| Formula | Space group | Theory | Mean atomic volume [A^3/atom] | experiment |
|---|---|---|---|---|
| double perovskite Ba2MgWO6 | - | DFT (PBEsol) | 13.1 | volume = 13.32 Å³/atom (diffraction) |
| Ir3Zn5 | Cmmm | r2SCAN meta-GGA | 13.7 | - |
| PtSbTe | P2_13 | r²SCAN+rVV10 | 23.7 | - |
| Dy2Fe14Al3 | R3m | r2SCAN meta-GGA | 14.1 | - |
| Cu2InBS4 | I-4 | r2SCAN meta-GGA | 17.4 | - |
| Ta2TeS3 | Imm2 | r²SCAN+rVV10 | 21.6 | - |
| Zn3Al2Te6 | R3 | r2SCAN meta-GGA | 30.4 | - |
| Hf20Ag3AuSn12 | P-31m | r2SCAN meta-GGA | 21.0 | - |